Calculations on a (001) slab of NbPRu (space group Pnma) (film 7.1 angstroms in thickness) with PBEsol yield a surface energy of 2.9 J m-2.
Calculations on AlCoNiTa (space group F-43m) with PBEsol yield a bulk modulus of 218 GPa.
Calculations on a sheet of La2SeF2Cl2 (space group R-3m) (2 layers) with HISS yield an IP of 7.7 eV.
Calculations on a (11-20) slab of BiLaTeY (space group R3m) (film 9.0 angstroms in thickness) with PBEsol yield a workfunction of 3.4 eV.
Calculations on a Mo substitutional on Ta in Au5Ta (space group Amm2) (substituted fraction x = 1/6) with PBEsol yield an average DOS within approximately ±0.4 eV of the Fermi level of 0.514 states/eV per atom.
Calculations on the neutral Nb vacancy in CNb2P (space group P6_3/mmc) (supercell size: 32 atoms, reference: pure elements) with PET-OMat-S (machine-learned potential) yield an energy of formation of 3.4 eV.
With r2SCAN, we obtain for Pd substituting for Ni in LaNiO3 (space group R-3c) (1 in 8) a unit-cell parameter a of 5.471 angstrom, a lattice parameter c of 13.13 angstrom, an average nearest-neighbor distance at the 6-coordinate dopant site of 2.024 angstrom and a change in cell volume per atom of 1.997 %.
With PBEsol, we obtain for a (10-10) film of MgCd2S3 (about 10 Å thick ({211} on the underlying cubic axes), with Zn for the outermost Cd) an EA of 4.7 eV.
With r2SCAN, we obtain for Cu substituting for Ti in γ-TiAl (space group P4/mmm) (1 in 16) an average DOS within approximately ±0.4 eV of the Fermi level of 0.771 states/eV per atom.
With r2SCAN+SOC, we obtain for a (100) slab of LaP2Rh2 (space group P4/nmm) (film 10.4 angstroms in thickness) an average DOS within approximately ±0.2 eV of the Fermi level of 0.375 states/eV per atom.
Calculations on Mn3Pd7 (space group C2/m) with PBEsol (remark: not the ground state) yield an average DOS within approximately ±0.2 eV of the Fermi level of 0.770 states/eV per atom, a spin polarisation in the vicinity of the Fermi level of 12.81 %, a shear modulus (VRH average) of 61.63 GPa, an E_VRH of 165.1 GPa, a highest spin magnetic moment among all atomic sites of 3.962 μB and a ν_H of 0.340.
With MACE-MPA-0 (machine-learned potential), we obtain for Li2O4Rb2Th (space group C2/m) a ΔH_f of -2.4 eV/atom.
Calculations on the neutral Se vacancy (next to 3 In) in a sheet of InSe2 (24-atom simulation cell) with HSE06 yield a theoretical largest eigenvalue gap in the neighborhood of the Fermi level of 0.344 eV, a theoretical energy gap between occupied and unoccupied states of 0.323 eV, a net μ_spin per cell of 2 μB and a highest spin magnetic moment among all atomic sites of 0.353 μB.
With r2SCAN+D3(BJ)-ATM, we obtain for F substituting for O (2-fold site) in WInO4 (space group P21/c) (1 in 16) an average DOS within approximately ±0.4 eV of the Fermi level of 0.409 states/eV per atom.
Calculations on the (101) surface of RhAuIn4 (space group P4/mmm) (3.7 Å film) with HSEsol yield an average DOS within approximately ±0.2 eV of the Fermi level of 0.525 states/eV per atom.
With optB88-vdW, we obtain for the (100) surface of CaTiN2 (space group Pmmn) (7.2 Å film) a theoretical band gap of 1.6 eV.
Calculations on a 2D sheet of ordered InTe0.5Se0.5 (space group P6_3mc) (2-layer) with GW (G0W0 from r2SCAN) yield a theoretical smallest direct gap of 1.959 eV.
Calculations on Hf substituting for Zr in ZrPdNiSn (space group F-43m) (1 in 8) with r2SCAN+rVV10 yield an average DOS within approximately ±0.4 eV of the Fermi level of 0.469 states/eV per atom.
Calculations on the neutral Te vacancy (site 2 of 4) in a sheet of ReTe2 (36-atom simulation cell, Te-rich chemical potentials) with PBEsol yield an energy of formation of 3.1 eV.
Calculations on an Au substitutional on Ag in AgCo7 (space group P1) (substituted fraction x = 1/4) with MACE-MPA-0 (machine-learned potential) yield an energy of substitution of -0.5 eV.
Calculations on Al2Cu3InSe6 (space group C2) with optB88-vdW yield a V/N of 23 Å3/atom.
With rev-vdW-DF2, we obtain for CsCu4S3 (space group P4/mmm) an average DOS within approximately ±0.4 eV of the Fermi level of 0.504 states/eV per atom.
With r2SCAN+rVV10, we obtain for Br2Mn (space group P6_3mc) a theoretical largest eigenvalue gap in the neighborhood of the Fermi level of 2.525 eV and a theoretical energy gap between occupied and unoccupied states of 2.525 eV. In experiments on Br2Mn (P-3m1), the band gap is 4.4 eV (film, 1 layer, 1.7 K, scanning tunnelling spectroscopy).
Calculations on CsRbLi2Br4 (space group Imm2) with r2SCAN yield a shear modulus (VRH average) of 7.53 GPa, an E_VRH of 19.59 GPa, a frequency of the highest optical mode at Γ in the computed cell of 368.6 cm⁻¹, a mixing enthalpy with respect to Immm RbLiBr2 and Immm CsLiBr2 of 3.352 meV/atom, a ν_H of 0.300 and a longitudinal sound velocity v_l (polycrystalline) of 2.764 km s⁻¹.
Calculations on a Cu substitutional on Mg in MgSb2Sn (space group I-42d) (substituted fraction x = 1/10) with HSE06 yield an energy of substitution of 1.4 eV.
Calculations on a (110) thin film of Ag2Ta3 (thickness ≈ 7 Å) with HSE12s yield an average DOS within approximately ±0.2 eV of the Fermi level of 0.541 states/eV per atom.
With LDA, we obtain for Cl4CuSr (space group I4/mcm) (remark: doubtful: it includes the strain energy of another functional's geometry) a ΔH_f of -1.6 eV/atom.
With HSE06, we obtain for an Ag substitutional on Si in beta-N4Si3 (substituted fraction x = 1/18) a theoretical largest eigenvalue gap in the neighborhood of the Fermi level of 3.931 eV, a theoretical energy gap between occupied and unoccupied states of 0.874 eV, a net μ_spin per cell of 3 μB and a highest spin magnetic moment among all atomic sites of 0.683 μB. Experimentally, undoped N4Si3 (amorphous) has a band gap of 5.0 eV (stoichiometric).
With DSH, we obtain for a neutral Ga-on-Al antisite in Al2Ga3N6Sc (space group P-4m2) (48-atom simulation cell) a theoretical largest eigenvalue gap in the neighborhood of the Fermi level of 4.154 eV and a theoretical energy gap between occupied and unoccupied states of 4.154 eV.
Calculations on Co3IrNi2Rh2 (space group C2/m) with PBEsol+DMFT yield a largest persistent d-electron local moment in the paramagnet of 1.001 μB, a largest instantaneous d-shell magnetic moment of 1.707 μB and a mass enhancement m*/m of 2.162.
With PBEsol, we obtain for CaIn3Sc2 (space group P4/mmm) a theoretical band gap of 0.0 eV.
Calculations on a (110) slab of AgO8P3 (space group C2/m) (film 12.3 angstroms in thickness) with HSE06 yield a surface energy of 1.3 J m-2.